Calculated properties

| Formula | Symmetry | System | measured | Functional | Remark | Result |
|---|---|---|---|---|---|---|
| Au1 In2 Sn1 | I-4m2 | - | - | LDA | - | electronic density of states near the Fermi level (within about 0.2 eV) 0.409 states/eV per atom; mean Fermi velocity ⟨v$_F$⟩ 12.14 10⁵ m/s |
| Pb2AlTaO6 | Fm-3m | - | - | DD-r2SCANH | - | theoretical E$_g$ 4.18 eV |
| Br6 Cs1 Li1 Rb1 Rh1 | P3m1 | +3% (11-20) biaxial strain | - | GLLB-SC | - | theoretical direct gap E$_g$,dir 2.906 eV |
| Hf2 Se2 Te4 W1 | P3m1 | - | - | LDA | - | electronic density of states near the Fermi level (within about 0.2 eV) 0.278 states/eV per atom |
| strontium orthogermanate (Sr$_2$GeO$_4$) | P2$_1$/m | - | - | HSE06 | - | theoretical E$_g$ 5.35 eV |
| Li2 S1 Sn1 Te3 Zn1 | Cm | - | - | AM05 | doubtful | hole effective mass m$_h$* harmonically averaged over directions 0.696 mₑ |
| CSe2 | Pa-3 | - | - | DD-r2SCANH | - | theoretical direct gap E$_g$,dir 4.940 eV |
| C4 Nb1 Ru1 W2 | Cmm2 | - | - | HSE06 | - | average volume per atom 10.3 Å^3/atom |
| tin disulfide (SnS$_2$) | Pna2$_1$ | - | SnS2 (hexagonal, P-3m1): band gap 2.3 eV | HSE06 | - | theoretical E$_g$ 2.86 eV |
| Ba4 Cu1 O6 Zn1 | C2/m | - | - | AM05 | doubtful: it includes the strain energy of another functional's geometry | heat of formation -2.12 eV atom⁻¹ |
| ordered SnSb$_{1.5}$As$_{1.5}$ | Fmm2 | - | - | WC | - | electronic density of states near the Fermi level (within about 0.4 eV) 0.425 states/eV per atom |
| Ag1 Au3 Zr2 | P4mm | - | - | PET-OMat-S (machine-learned potential) | - | lowest optical phonon frequency at Γ (imaginary shown as negative) 60.30 cm^-1 |
| O4 Sc3 Y5 | C2 | - | - | r2SCAN | - | electronic density of states near the Fermi level (within about 0.4 eV) 0.611 states/eV per atom; frequency of the highest optical mode at Γ in the computed cell 457.4 cm^-1; excess enthalpy over a mechanical mixture of I41/amd Sc$_2$O and I41/amd Y$_2$O 47.21 meV atom⁻¹ |
| RaSe | Fm-3m | on the lattice of RaTe | - | PBEsol | without LO-TO splitting | maximum zone-center phonon frequency (no LO-TO splitting) 54 cm^-1 |
| Bi1 Cd2 Ga1 O6 | R3 | - | - | HSE06 | - | average volume per atom 12.1 Å^3/atom |
| gallium oxide (Ga$_2$O$_3$) | R3m | - | Ga2O3 (C2/m): formation enthalpy -256 kcal/mol, or -2.22 eV/atom | r2SCAN+D3(BJ)-ATM | - | heat of formation -2.03 eV atom⁻¹ |
| N2 S1 Sc3 | Immm | - | - | PET-OMAD-S (machine-learned potential) | - | modulus of rigidity (Hill average) 102.7 GPa; VRH Young's modulus 251.3 GPa; Voigt-Reuss-Hill Poisson ratio ν$_{VRH}$ 0.224; polycrystalline P-wave velocity 8.359 km s⁻¹; polycrystalline shear wave velocity 4.988 km s⁻¹; elastic Debye temperature θ$_D$ 697.8 K |
| K2BaCdBiSb | I212121 | - | - | SevenNet-l3i5 (machine-learned potential) | - | heat of formation -0.56 eV atom⁻¹ |
| A15 V$_3$Sn | - | +0.5% (001) biaxial strain | - | r2SCAN | - | lowest optical phonon frequency at Γ (imaginary shown as negative) 92.52 cm^-1 |
| wurtzite cadmium telluride | - | -0.5% strain applied along the [0001] axis | - | r2SCAN | - | strain energy 0.148 meV atom⁻¹; longitudinal stress in uniaxial tension (+) or compression (−) -0.270 GPa |
| ordered Sc$_{0.75}$Al$_{0.25}$N | Pm-3m | +4.5% (001) biaxial strain | - | rMS-RPBEl | - | strain energy 50.00 meV atom⁻¹; direction-averaged in-plane stress σ$_{ip}$ (positive for tension) 14.90 GPa |
| Mg2 Pb1 S3 | P-3m1 | - | - | r2SCAN | - | theoretical direct gap E$_g$,dir 2.446 eV |
| barium metaniobate (BaNb$_2$O$_6$) | C2/m | - | BaNb2O6 (C2221): band gap 3.77 eV (powder, diffuse reflectance) | LDA | - | theoretical E$_g$ 3.14 eV |
| Au2 In2 Pd1 | P-3m1 | - | - | r2SCAN | - | average volume per atom 20.5 Å^3/atom |
| C1 Hf3 Zr1 | Pm-3m | - | - | r2SCAN | - | lowest optical phonon frequency at Γ (imaginary shown as negative) 67.57 cm^-1 |
| Ca1 Cd1 Sr1 | P4/nmm | - | - | HSE06 | - | average volume per atom 38.9 Å^3/atom |
| Ge3 Te1 | P4/mmm | - | - | MS0 | - | theoretical E$_g$ 0.00 eV |
| Au1 Ti3 | P4/mmm | +2% biaxial strain parallel to (001), zero out-of-plane strain | - | BEEF-vdW | - | lowest optical phonon frequency at Γ (imaginary shown as negative) 91.67 cm^-1 |
| Zr3Ti6CN2 | C2/m | +2.4% biaxial strain in the (001) plane | - | PET-MAD-S 1.6 (machine-learned potential) | without LO-TO splitting | maximum zone-center phonon frequency (no LO-TO splitting) 611 cm^-1 |
| rock-salt lanthanum phosphide | - | - | - | PET-OMAD-S (machine-learned potential) | - | modulus of rigidity (Hill average) 20.14 GPa; VRH Young's modulus 54.96 GPa; C11 151.6 GPa; C12 25.64 GPa; C44 7.02 GPa; Voigt-Reuss-Hill Poisson ratio ν$_{VRH}$ 0.364 |
| C1 Li1 Sc1 | F-43m | -1% strain applied along the [111] axis | - | PET-OMat-S (machine-learned potential) | - | average volume per atom 12.5 Å^3/atom |
| thallium(I) phosphate (Tl$_3$PO$_4$) | P6$_3$ | - | - | DD-r2SCANH | - | theoretical E$_g$ 4.30 eV |